Simulation summary

1. CuI$_2$ (P4/mmm, #123): GFN1-xTB (tight binding) volume 37.1 Å^3/atom
2. TiTaO$_4$ (I$\bar{4}$m2, #119), [100] axis strained uniaxially by +2%: MACE-MPA-0 (machine-learned potential) elastic strain energy 0.950 meV/atom, longitudinal stress in uniaxial tension (+) or compression (−) 1.774 GPa
3. bixbyite In2O3 (Ia-3): PBE unit-cell parameter a 10.30 Å, crystal density 6.754 g/cc, average nearest-neighbor distance ⟨d$_{NN}$⟩ 2.170 Å; vs measured: a = 10.118 Å (bulk), density 7.17 g/cm³ (bixbyite, theoretical (X-ray) density)
4. Ba2SnTiO6 (P4/mmm), +3% biaxial strain in the (110) plane: PBEsol elastic strain energy 21.49 meV/atom, avg. in-plane stress (+ = tension) 8.329 GPa
5. kalsilite (KAlSiO$_4$) (P6$_3$, #173): r2SCAN E$_{form}$ -3.07 eV/atom; vs measured: formation enthalpy -2131.4 kJ/mol, or -3.1557 eV/atom (kalsilite, 298.15 K)
6. MnFe$_4$Co$_5$ (P2/m, #10): PBEsol (remark: doubtful) volume 10.2 Å^3/atom
7. Fe$_3$AlSi (Pm$\bar{3}$m, #221): PBE maximum local spin moment 2.053 μ_B
8. GdRuSi$_3$ (Pm$\bar{3}$m, #221): PBE+U E$_{form}$ -0.48 eV/atom
9. TiSnS3Se (P3m1): rVV10 G$_{VRH}$ 20.12 GPa, VRH-averaged elastic modulus E 51.14 GPa, C$_{11}$ 117.5 GPa, C$_{12}$ 31.20 GPa, C$_{13}$ 13.53 GPa, C$_{33}$ 38.22 GPa
10. Zr$_2$Ti$_2$CrN$_5$ (Immm, #71): PBEsol density of states N(E) averaged over approximately E$_F$ ± 0.2 eV 0.394 states/eV per atom, spin polarization near the Fermi level 4.54 %, maximum local spin moment 2.484 μ_B
11. BN (P63/mmc), started as NiAs type: vdW-DF-C09 relative energy E$_{rel}$ (reference: P$\bar{6}$m2 structure) 1590 meV/atom
12. ordered Sc$_{0.5}$Al$_{0.5}$N (R$\bar{3}$m, #166), ordered, space group R$\bar{3}$m, 12% unlike pairs: PBEsol ΔE relative to the R$\bar{3}$m ordered structure (25% unlike pairs) 1.198 meV/atom
13. Ta$_3$Nb$_2$VN$_6$ (P$\bar{6}$, #174), [0001] axis strained uniaxially by -1%: PET-OMAD-S (machine-learned potential) elastic strain energy 1.928 meV/atom, longitudinal stress in uniaxial tension (+) or compression (−) -5.615 GPa
14. KYCrO3 (Imm2): PBE (remark: not the ground state) magnetic moment 0.51 μ_B/atom
15. TiNbO$_4$ (I$\bar{4}$m2, #119): r2SCAN volume 12.4 Å^3/atom
16. MnFeCo$_6$ (P4/mmm, #123): PBE crystal density 8.739 g/cc, average nearest-neighbor distance ⟨d$_{NN}$⟩ 2.495 Å, unit-cell parameter a 3.538 Å, cell parameter along the c axis 7.049 Å, average Co-site bond length (12 nearest neighbors) 2.499 Å
17. ordered Si$_{0.5}$Ge$_{0.5}$ (Pm, #6): PBE minimum distance from Si to any other atom 2.376 Å
18. MgNb$_2$O$_6$ (P4$_2$/mnm, #136): PBE (remark: doubtful: it includes the strain energy of another functional's geometry) E$_{form}$ -2.64 eV/atom; vs measured: MgNb2O6 (Pbcn): formation enthalpy -2576 kJ/mol, or -2.966 eV/atom (powder, DSC heat of reaction of MgO with Nb2O5)
19. cubic SrTiO3 (Pm-3m), +1% uniaxial strain along [111]: GW (G0W0@PBE) calculated lowest direct bandgap 3.693 eV; vs measured: unstrained SrTiO3 (cubic perovskite, Pm-3m): smallest direct gap 3.77 eV (single crystal, 300 K, spectroscopic ellipsometry)
20. MoSeTe (P$\bar{6}$m2, #187), -2% biaxial strain parallel to (0001): rev-vdW-DF2 (remark: without LO-TO splitting) highest Γ-point phonon frequency 337 cm⁻¹
21. CaZn$_2$Cu$_3$ (Cmmm, #65), [100] axis strained uniaxially by -3%: revPBE (remark: doubtful: the k-mesh, or the interpolation on it, may be too coarse) density of states N(E) averaged over approximately E$_F$ ± 0.2 eV 0.466 states/eV per atom
22. ordered Mg$_{0.25}$Zn$_{0.75}$S$_{0.5}$Se$_{0.5}$ (P3m1, #156), +3% [1$\bar{1}$00] uniaxial strain, lateral dimensions fixed: SevenNet-0 (machine-learned potential) elastic strain energy 5.554 meV/atom, longitudinal stress in uniaxial tension (+) or compression (−) 2.556 GPa
23. Ti$_3$Cu$_2$Al$_2$ (I4mm, #107), (001) biaxial strain, ε$_∥$ = -4.5%, ε$_⊥$ = 0: EAM (force field) elastic strain energy 42.57 meV/atom, avg. in-plane stress (+ = tension) -10.87 GPa
24. ordered In$_{1.5}$Al$_{0.5}$BN$_3$ (Cm, #8): rev-vdW-DF2 E$_{form}$ -0.24 eV/atom
25. Hg$_3$Bi$_2$S$_2$Cl$_8$ (C2/m, #12), -1% biaxial strain parallel to (001): r2SCAN+D3(BJ) calculated lowest direct bandgap 3.522 eV; vs measured: unstrained Hg3Bi2S2Cl8 (C2/m): band gap 3.26 eV (optical measurement)
26. WNbAlC (P$\bar{3}$m1, #164): PBEsol E$_{form}$ -0.31 eV/atom
27. ordered W$_{0.75}$Mo$_{0.25}$SSe (Pm, #6), [010] axis strained uniaxially by +1.5%: LDA directionally averaged hole effective mass (harmonic mean) 0.756 m0
28. Sc$_3$BPb (Pm$\bar{3}$m, #221): MACE-MPA-0 (machine-learned potential) G$_{VRH}$ 56.52 GPa, VRH-averaged elastic modulus E 131.2 GPa, C$_{11}$ 145.3 GPa, C$_{12}$ 23.83 GPa, C$_{44}$ 53.86 GPa, polycrystalline Poisson's ratio ν (Hill average) 0.160
29. PtCoAl$_2$ (Fm$\bar{3}$m, #225): LDA density of states N(E) averaged over approximately E$_F$ ± 0.2 eV 0.626 states/eV per atom, ⟨v$_F$⟩ 4.118 10⁵ m/s, spin polarization near the Fermi level -27.66 %, C$_{11}$ 200.0 GPa, C$_{12}$ 206.5 GPa, C$_{44}$ 114.1 GPa
30. ordered Ta$_{0.5}$Nb$_{0.5}$C (P4/mmm, #123), [110] axis strained uniaxially by +1.5%: WC volume 11.2 Å^3/atom
31. Ca$_2$AuAs (Fm$\bar{3}$m, #225): r2SCAN volume 23.6 Å^3/atom
32. ordered Mg$_{0.25}$Zn$_{0.75}$O (P3m1, #156), at 3 GPa: PBEsol directionally averaged hole effective mass (harmonic mean) 0.696 m0